Simulation summary

## Rb₃SbF₆ [R3], under biaxial strain of -2% in the (0001) plane
HSE06 results
theoretical minimum direct energy gap: 5.614 eV
strain energy per atom: 3.372 meV atom⁻¹
avg. in-plane stress (+ = tension): -1.146 GPa

## AlGaPAs [Pmm2]
HSE06 results
theoretical minimum direct energy gap: 2.174 eV

## CaAgAuSiTe3Se [P1]
WC results
theoretical minimum direct energy gap: 1.117 eV

## Ca6SO2I6 [P-31m]
r2SCAN+D3(BJ)-ATM results
theoretical minimum direct energy gap: 3.233 eV

## 36H-SiC [P3m1], -1.5% biaxial strain in the (0001) plane
DD-PBE0 results
theoretical minimum direct energy gap: 3.886 eV
measured: unstrained SiC (cubic, F-43m): smallest direct gap = 6.0 eV (300 K)

## Ti₄Te₃SeH₄I₄ [R3m], at the lattice parameters of Hf₄Te₃SeH₄I₄
PBE0 results
theoretical minimum direct energy gap: 2.451 eV

## PdTa₂S₆ [C2/m], (100) plane strained biaxially by +3%, remaining dimensions unchanged
HSE06+D3(BJ) results
theoretical minimum direct energy gap: 1.056 eV
strain energy per atom: 21.34 meV atom⁻¹
avg. in-plane stress (+ = tension): 5.862 GPa

## In₂Al₃N₅ [Immm], at the lattice parameters of Sc₃In₂N₅
HSE03 results
theoretical minimum direct energy gap: 1.748 eV

## Al₃In₃P₄As₂ [P3m1], under biaxial strain of +1% in the (0001) plane
AM05 results
theoretical minimum direct energy gap: 0.962 eV

## NiCs₂TeO₆ [P3̄m1], at p = 16 GPa
LDA results
theoretical minimum direct energy gap: 1.638 eV

## Al₄GaPAs₄ [R3m]
HSE06 results
theoretical minimum direct energy gap: 2.306 eV

## Ag4InGaB2S8 [C2]
mBJ results
theoretical minimum direct energy gap: 2.566 eV

## strontium aluminum niobate [Fm3̄m], under biaxial strain of +3% in the (001) plane
LAK results
theoretical minimum direct energy gap: 3.516 eV

## BaPb2Te3 [P-3m1], -1% biaxial strain in the (0001) plane
rMS-RPBEl results
theoretical minimum direct energy gap: 1.411 eV

## CaSO4 [I41/a], on the lattice of CaSeO4
HSE06@PBE results
theoretical minimum direct energy gap: 7.714 eV

## chalcopyrite cadmium silicon phosphide, -0.8% uniaxial deformation along [110]
evGW0@PBEsol results
theoretical minimum direct energy gap: 1.929 eV
measured: unstrained CdSiP2 (chalcopyrite, I-42d): smallest direct gap = 2.71 eV (90 K, thermoreflectance)

## iron diselenide [C2/m]
HSE06 results
theoretical minimum direct energy gap: 1.884 eV

## antiperovskite Sr₃GeO [Pnma], +2.4% uniaxial deformation along [010]
GW (G0W0 from r2SCAN) results
remark: doubtful: the k-mesh, or the interpolation on it, may be too coarse
theoretical minimum direct energy gap: 0.810 eV

## Nb₃TaRb₄N₈ [P4̄]
HSE06 results
theoretical minimum direct energy gap: 3.002 eV
median of the energy distribution of optical transitions: 6.021 eV

## C₆H₁₀Cl₄N₄Sn [P1̄]
DD-r2SCANH results
theoretical minimum direct energy gap: 3.947 eV

## molybdenum diselenide [P6̄m2], at p = 0.5 GPa
DD-RSH-CAM results
theoretical minimum direct energy gap: 2.047 eV
median of the energy distribution of optical transitions: 4.504 eV
measured: MoSe2 (P63/mmc) at ambient pressure: smallest direct gap = 1.47 eV (single crystal, optical absorption)

## ZnHg₂MgTe₄ [P4̄m2], -1% uniaxial deformation along [001]
r²SCAN results
theoretical minimum direct energy gap: 0.763 eV

## Al₂SiO₅ [Pnnm], shear strain of +5.4% between the [100] and [001] directions
r²SCAN results
theoretical minimum direct energy gap: 5.626 eV
measured: unstrained Al2SiO5 (andalusite, Pnnm): band gap = 9.2 eV (300 K, normal-incidence specular reflectance)

## molybdenum trioxide [Cmcm], under biaxial strain of +0.8% in the (100) plane
WC results
remark: doubtful: the gap is so narrow that the bands may be crossed or inverted
theoretical minimum direct energy gap: 0.898 eV
measured: MoO3 (orthorhombic alpha-MoO3, Pnma): smallest direct gap = 3.2 eV (nanostructure, diffuse reflectance spectroscopy)